DFT results

At the DFT-PBE level, MoW3 in Pm-3m shows an E_form of 0.47 eV/atom.

At the DFT-PBE level, NbInBa4O8 in C2/m (ε_biax = +3% in the (100) plane) (remark: doubtful) shows a harmonic mean of the directional hole effective masses of 1.787 m_e.

At the DFT-PBEsol level, AlInMn4C2 in P-6m2 (in the Ti4InAlC2 lattice) shows a net spin moment of 1.16 μ_B/atom.

According to MACE-MPA-0 (machine-learned potential), TiCa3CAs2 in P-6m2 has an atomic volume of 22.9 Å³ per atom.

According to DFT-PBE, Hf3Si3N8 in C2 (remark: doubtful) has a harmonic mean of the directional hole effective masses of 1.436 m_e.

According to DFT-HSE06, a 2D sheet of ZnSnSSe (+1% in-plane uniaxial strain perpendicular to the shortest lattice vector) (remark: doubtful) has an electron affinity χ of 4.51 eV.

According to PW91, wurtzite ZnS in P63mc has a calculated minimum direct band gap of 2.058 eV. When it is measured, the band gap is 3.91 eV (2H, 2 K, gap at Gamma).

At the DFT-PBE level, Zn7Co8RuSb8 in Fm-3m shows an atomic volume of 16.4 Å³ per atom.

According to MACE-MPA-0 (machine-learned potential), BaSc2B2O7 in R32 has an atomic volume of 18.1 Å³ per atom.

According to RPBE, Au2ClI in R-3m has a calculated electronic band gap of 0.00 eV.

According to DFT-PBEsol, TiHfPbSrO6 in Pmmm (ε_biax = -3% in the (001) plane) has a largest Ti–ligand distance in the first coordination shell of 1.955 Å and a strain perpendicular to the (001) plane of 2.269 %.

At the GW (G₀W₀@PBE) level, rhombohedral boron nitride shows a calculated electronic band gap of 5.75 eV. As measured, BN (R3m) has an optical gap of 5.95 eV (3-layer polytype, 8 K, micro-photoluminescence).

At the HSE06@PBE level, double perovskite LiSr2ReO6 in Fm-3m shows a calculated minimum direct band gap of 3.486 eV.

According to MEAM (force field), NiFe2 in C2/m (+1% biaxial strain parallel to (001), zero out-of-plane strain) has a ΔE vs. the undeformed cell of 2.647 meV/atom and an avg. in-plane stress (+ = tension) of 3.553 GPa.

At the DFT-PBE level, Al7Co3Ti6 in Pmm2 (under +3.6% shear between [100] and [010]) shows an electronic density of states near the Fermi level (within about 0.4 eV) of 0.916 states/eV per atom, a spin polarisation in the vicinity of the Fermi level of 1.39 %, a largest local spin magnetic moment μ_spin of 0.325 μB, a ΔE vs. the undeformed cell of 6.067 meV/atom and a stress in shear of 3.650 GPa.

According to DFT-r2SCAN, Li3PS4 in I-42m (at 2.5 GPa) (remark: doubtful) has an electron band mass of 0.58 m_e.

At the DFT-PBEsol level, NiReAs in F-43m (in the ReNiSb lattice) shows a net spin moment of 0.62 μ_B/atom.

According to MACE-MPA-0 (machine-learned potential), ScLuLa2O6 in Pm has an atomic volume of 16.6 Å³ per atom.

According to DFT-r2SCAN, CaF2 (calcium difluoride) in Pmc21 has a density of 3.050 g/cc, an average nearest-neighbor distance of 2.266 Å, a lattice constant a of 3.475 Å, a b of 4.140 Å, a lattice parameter c of 5.911 Å and a minimum Ca–neighbor distance d_min of 2.206 Å. Measurements on CaF2 (cubic, Fm-3m) find a density of 3.18 g/cm³ (293 K).

According to DFT-PBE, TaMoS4 in P-6m2 (remark: doubtful: it includes the strain energy of another functional's geometry) has an E_form of -1.10 eV/atom.

At the rev-vdW-DF2 level, GaSb (gallium(III) antimonide) (uniaxial [111] strain of +1.5%) shows an atomic volume of 30.4 Å³ per atom.

According to DFT (LDA), Sn3Sb4 in P63/m has an E_form of 0.24 eV/atom.

According to r2SCAN+D3(BJ), ReMo3S8 in Pmm2 (ε_biax = -0.8% in the (010) plane) has an atomic volume of 17.6 Å³ per atom.

At the optB88-vdW level, a sheet of HfSe2 shows an electron affinity χ of 5.11 eV.